1. Cu2GaInO4 [P-3m1]: GW (G0W0 from PBE) calculated band gap E_g 1.6 eV
2. HfMoO5 [Cm], Cm order with 71% unlike pairs: GGA-PBEsol largest normal-mode wavenumber at the simulation cell's Brillouin-zone center 949.9 cm^-1, energy per atom referenced to the Pm atomic arrangement -35.05 meV/atom
3. HfMn6Sn6 [P6/mmm], -1.5% biaxial strain in the (0001) plane: GGA-PBE a 5.313 Å, unit-cell parameter c 9.017 Å, theoretical density 9.194 g cm⁻³, average nearest-neighbour interatomic distance 2.716 Å, minimum distance from Mn to its nearest neighbors 2.656 Å, longest center-to-vertex distance in the Mn coordination polyhedron 2.754 Å; vs observed: unstrained HfMn6Sn6 (P6/mmm): a = 5.449, c = 8.977 Å (300 K, neutron powder diffraction)
4. Pd4Cu5Sn3 [P3m1]: r²SCAN calculated band gap E_g 0.0 eV